Within DFT-PBEsol, Ca2TaO4 [I4/mmm] is found to have a volume per atom of 13.4 Å³/atom.

Mn₂RuZnC [P4/mmm] was studied in DFT-PBEsol (remark: not the ground state; doubtful), where its density of states within about 0.2 eV of the Fermi energy equals 0.841 states/eV per atom.

Within DFT-r2SCAN, NpBr₄ [I4₁/amd] (biaxial ε∥ = +0.75%, (100) plane) is found to have a volume per atom of 32.2 Å³/atom.

Within DFT-HSE06, Ba₂FePtO₆ [Fm-3m] (biaxial ε∥ = +1.6%, (110) plane) is found to have a largest on-site spin moment of 4.128 μ_B.

Within DFT-r2SCAN, Fe3Ni2 [P-3m1] is found to have a density of states within about 0.2 eV of the Fermi energy of 0.576 states/eV per atom, a spin polarization near the Fermi level of -51.85 % and a largest on-site spin moment of 3.072 μ_B. Measurements on Fe0.6Ni0.4 (alloy, Fm-3m) find an ordered moment of 2.44 μB (polycrystal, for Fe, 298 K, disordered, neutron scattering).

Within DFT-HSE06, AlB₄Sb₅ [Imm2] is found to have a computed smallest direct gap of 0.689 eV.

ordered Hg₀.₆Zn₀.₄S [R3m] (+2% biaxial strain in (11-20), no Poisson relaxation) was studied in DFT-PBEsol, where its ΔE vs. the undeformed cell equals 8.010 meV per atom and its mean in-plane stress σ∥ (positive = tensile) equals 2.815 GPa.

Within DFT-HSE06, YAu₃Si₂ [P6/mmm] is found to have a volume per atom of 18.7 Å³/atom.

Hf₃Si₂ [P4/mbm] was studied in PET-OMat-S (machine-learned potential) (remark: without LO-TO splitting), where its top zone-centre optical mode equals 404 cm^-1.

RbKOsO₂F₄ [Cm] (4 GPa) was studied in DFT-PBEsol, where its volume per atom equals 14.1 Å³/atom.

Y₆WO₁₂ [R-3] (ε_[0001] = -1%, uniaxial) was studied in MACE-MPA-0 (machine-learned potential), where its volume per atom equals 13.9 Å³/atom. When unstrained Y6WO12 (R-3) is measured, the volume is 13.45 Å³/atom (diffraction).

Within r2SCAN+D3(BJ), C28H26N4S4 [P-1] (remark: doubtful: two programs disagree under rVV10) is found to have a unit cell dimension b of 7.182 Å. Experimentally, it has a = 5.27, b = 7.28, c = 18.461 Å (single crystal, 133 K, single-crystal X-ray diffraction, on the paper's own axes).